DFT results

Task: estimate the PET-OMAD-S (machine-learned potential) result for Pb3ZnSnTe5 [R3m].
Answer: elastic constant C44 21.30 GPa and Poisson's ratio (Hill average) 0.399

Task: estimate the PET-OMat-S+D3(BJ) (machine-learned potential) result for Sr4Te3 [R-3m].
Answer: elastic constant C44 14.28 GPa, Poisson's ratio (Hill average) 0.276, longitudinal speed of sound in a polycrystal 3.078 km/s, transverse speed of sound in a polycrystal 1.712 km/s and elastic Debye temperature 166.1 K

Q: What does PET-OMat-S (machine-learned potential) give for Ti2PtAl3 [P3m1]?
A: The elastic constant C44 is 22.09 GPa, the Poisson's ratio (Hill average) is 0.399, the longitudinal speed of sound in a polycrystal is 4.782 km/s, the transverse speed of sound in a polycrystal is 1.963 km/s and the elastic Debye temperature is 260.2 K.

When InCuSe2 (I-42d) is measured, the Poisson's ratio is 0.35 (polycrystal, 295 K, from pulse-echo speeds of sound).
Q: What does PET-MAD-S 1.6 (machine-learned potential) give for InCuSe2 [R-3m]?
A: The elastic constant C44 is 3.80 GPa and the Poisson's ratio (Hill average) is 0.393.

Q: What does PET-OMat-S (machine-learned potential) give for MgZr3Ti2 [P4/mmm]?
A: The elastic constant C44 is 38.53 GPa, the Poisson's ratio (Hill average) is 0.325, the longitudinal speed of sound in a polycrystal is 4.605 km/s, the transverse speed of sound in a polycrystal is 2.345 km/s and the elastic Debye temperature is 282.6 K.

Task: estimate the HSE06 result for K2AuBr4 [P4/mmm].
Answer: elastic constant C44 4.53 GPa, Poisson's ratio (Hill average) 0.276, longitudinal speed of sound in a polycrystal 2.161 km/s, transverse speed of sound in a polycrystal 1.203 km/s and elastic Debye temperature 121.3 K

Task: estimate the HSE06 result for AuZn2Al [I-4m2].
Answer: elastic constant C44 -22.84 GPa

Task: estimate the PET-OMAD-S (machine-learned potential) result for ordered In0.8Ga0.2P0.2Sb0.8 [R3m].
Answer: elastic constant C44 19.06 GPa, Poisson's ratio (Hill average) 0.292, Vickers hardness (empirical estimate) 3.292 GPa, longitudinal speed of sound in a polycrystal 3.666 km/s, transverse speed of sound in a polycrystal 1.986 km/s and elastic Debye temperature 209.0 K

Q: What does PET-OMat-S (machine-learned potential) give for Ag3TaS3Se [R3m]?
A: The elastic constant C44 is 14.78 GPa, the Poisson's ratio (Hill average) is 0.292, the longitudinal speed of sound in a polycrystal is 2.739 km/s, the transverse speed of sound in a polycrystal is 1.484 km/s and the elastic Debye temperature is 160.4 K.

Q: What does HSE06 give for In2B2P3As [P-4m2]?
A: The elastic constant C44 is 41.06 GPa, the Poisson's ratio (Hill average) is 0.289, the Vickers hardness (empirical estimate) is 7.360 GPa, the longitudinal speed of sound in a polycrystal is 5.875 km/s, the transverse speed of sound in a polycrystal is 3.198 km/s and the elastic Debye temperature is 403.4 K.

Q: What does SOGGA11 give for MgTiPtPd [F-43m]?
A: The elastic constant C44 is 70.44 GPa and the Poisson's ratio (Hill average) is 0.387.

When Ta0.20W0.80 (alloy, A2 (bcc), Im-3m) is measured, the Debye temperature is 354 K (calorimetric, low-temperature limit).
Task: estimate the PET-OMAD-S (machine-learned potential) result for TaW4 [I4/mmm].
Answer: elastic constant C44 110.2 GPa, Poisson's ratio (Hill average) 0.325, longitudinal speed of sound in a polycrystal 4.645 km/s, transverse speed of sound in a polycrystal 2.367 km/s and elastic Debye temperature 313.0 K

Task: estimate the r²SCAN result for bismuth scandate [R3c].
Answer: elastic constant C44 42.18 GPa, highest zone-centre vibration of the computed cell 664.1 cm⁻¹, Poisson's ratio (Hill average) 0.297, longitudinal speed of sound in a polycrystal 4.607 km/s, transverse speed of sound in a polycrystal 2.476 km/s and elastic Debye temperature 343.0 K

Task: estimate the PET-OMat-S (machine-learned potential) result for MgGdPtGe2 [I-4m2].
Answer: elastic constant C44 47.47 GPa, Poisson's ratio (Hill average) 0.295, longitudinal speed of sound in a polycrystal 4.062 km/s, transverse speed of sound in a polycrystal 2.190 km/s and elastic Debye temperature 271.1 K

Task: estimate the PET-OMat-S (machine-learned potential) result for RbICl2 [R-3m].
Answer: elastic constant C44 3.96 GPa, Poisson's ratio (Hill average) 0.421, longitudinal speed of sound in a polycrystal 1.880 km/s, transverse speed of sound in a polycrystal 0.693 km/s and elastic Debye temperature 70.67 K

Q: What does GGA-PBEsol give for Na2RaSnSe4 [I-42m]?
A: The elastic constant C44 is 10.53 GPa, the highest zone-centre vibration of the computed cell is 228.8 cm⁻¹, the Poisson's ratio (Hill average) is 0.369, the longitudinal speed of sound in a polycrystal is 2.797 km/s, the transverse speed of sound in a polycrystal is 1.273 km/s and the elastic Debye temperature is 137.3 K.

Task: estimate the GGA-PBEsol result for NaRhTe2 [P-3m1].
Answer: elastic constant C44 20.24 GPa, Poisson's ratio (Hill average) 0.280, longitudinal speed of sound in a polycrystal 3.521 km/s, transverse speed of sound in a polycrystal 1.948 km/s and elastic Debye temperature 221.8 K

Q: What does GGA-PBEsol give for CaSnS2 [P4/mmm]?
A: The elastic constant C44 is 18.82 GPa, the Poisson's ratio (Hill average) is 0.272, the longitudinal speed of sound in a polycrystal is 5.143 km/s, the transverse speed of sound in a polycrystal is 2.877 km/s and the elastic Debye temperature is 334.8 K.

Task: estimate the PET-OMat-S (machine-learned potential) result for ZrTaRu [I4mm].
Answer: elastic constant C44 91.20 GPa, Poisson's ratio (Hill average) 0.305, longitudinal speed of sound in a polycrystal 5.002 km/s, transverse speed of sound in a polycrystal 2.651 km/s and elastic Debye temperature 337.1 K

Task: estimate the PET-MAD-S 1.6 (machine-learned potential) result for CsAuH2 [R-3m] (remark: doubtful: it relaxed to a cell whose proportions differ from the given one's by over 8%).
Answer: elastic constant C44 8.78 GPa, Poisson's ratio (Hill average) 0.210, longitudinal speed of sound in a polycrystal 2.062 km/s, transverse speed of sound in a polycrystal 1.249 km/s and elastic Debye temperature 136.4 K

Q: What does PET-OMat-S (machine-learned potential) give for HfSn2SiO8 [I-4m2]?
A: The elastic constant C44 is 34.67 GPa, the Poisson's ratio (Hill average) is 0.355, the longitudinal speed of sound in a polycrystal is 6.160 km/s, the transverse speed of sound in a polycrystal is 2.923 km/s and the elastic Debye temperature is 424.2 K.

Task: estimate the PET-OMAD-S (machine-learned potential) result for GaAlSe3 [R32].
Answer: elastic constant C44 21.95 GPa, Poisson's ratio (Hill average) 0.329, longitudinal speed of sound in a polycrystal 4.635 km/s, transverse speed of sound in a polycrystal 2.342 km/s and elastic Debye temperature 284.1 K

Q: What does PET-OMat-S (machine-learned potential) give for SbAlF6 [R-3]?
A: The elastic constant C44 is 35.85 GPa, the Poisson's ratio (Hill average) is 0.057, the longitudinal speed of sound in a polycrystal is 3.680 km/s, the transverse speed of sound in a polycrystal is 2.522 km/s and the elastic Debye temperature is 331.4 K.

Task: estimate the PET-OMat-S (machine-learned potential) result for LaIr3Rh2 [P6/mmm].
Answer: elastic constant C44 71.84 GPa, Poisson's ratio (Hill average) 0.339, longitudinal speed of sound in a polycrystal 4.494 km/s, transverse speed of sound in a polycrystal 2.220 km/s and elastic Debye temperature 283.9 K

Task: estimate the MACE-MPA-0 (machine-learned potential) result for Ga7As4Sb3 [R3m].
Answer: elastic constant C44 23.03 GPa, Poisson's ratio (Hill average) 0.279, Vickers hardness (empirical estimate) 3.932 GPa, longitudinal speed of sound in a polycrystal 4.041 km/s, transverse speed of sound in a polycrystal 2.239 km/s and elastic Debye temperature 249.6 K

Task: estimate the PET-OMat-S (machine-learned potential) result for TaNiCu2 [P4/mmm].
Answer: elastic constant C44 114.2 GPa, Poisson's ratio (Hill average) 0.402, longitudinal speed of sound in a polycrystal 4.354 km/s, transverse speed of sound in a polycrystal 1.762 km/s and elastic Debye temperature 251.8 K

Q: What does SevenNet-l3i5 (machine-learned potential) give for Hf4ZnSnO2 [P-6m2]?
A: The elastic constant C44 is 27.56 GPa, the Poisson's ratio (Hill average) is 0.372, the longitudinal speed of sound in a polycrystal is 3.862 km/s, the transverse speed of sound in a polycrystal is 1.744 km/s and the elastic Debye temperature is 229.5 K.

Q: What does MACE-MPA-0 (machine-learned potential) give for Ca2Pt3Si [R-3m]?
A: The elastic constant C44 is 37.12 GPa, the Poisson's ratio (Hill average) is 0.305, the longitudinal speed of sound in a polycrystal is 4.285 km/s, the transverse speed of sound in a polycrystal is 2.269 km/s and the elastic Debye temperature is 287.0 K.

Q: What does PET-OMat-S (machine-learned potential) give for Co3ZnAl2 [P4/mmm]?
A: The elastic constant C44 is 134.5 GPa, the Poisson's ratio (Hill average) is 0.248, the longitudinal speed of sound in a polycrystal is 6.616 km/s, the transverse speed of sound in a polycrystal is 3.828 km/s and the elastic Debye temperature is 557.7 K.

Q: What does PET-OMAD-S (machine-learned potential) give for Nb4Ta3Mo2 [P-3m1]?
A: The elastic constant C44 is 42.19 GPa, the Poisson's ratio (Hill average) is 0.402, the longitudinal speed of sound in a polycrystal is 4.357 km/s, the transverse speed of sound in a polycrystal is 1.766 km/s and the elastic Debye temperature is 231.6 K.

Task: estimate the PET-OMat-S (machine-learned potential) result for Sr3Ag2Sn2P4 [P-3m1].
Answer: elastic constant C44 24.47 GPa, Poisson's ratio (Hill average) 0.315, longitudinal speed of sound in a polycrystal 3.688 km/s, transverse speed of sound in a polycrystal 1.918 km/s and elastic Debye temperature 217.4 K

Q: What does PET-OMat-S (machine-learned potential) give for ordered Ta0.5Nb2.5Co [I4/mmm]?
A: The elastic constant C44 is 39.97 GPa, the Poisson's ratio (Hill average) is 0.396, the longitudinal speed of sound in a polycrystal is 4.925 km/s, the transverse speed of sound in a polycrystal is 2.047 km/s and the elastic Debye temperature is 271.0 K.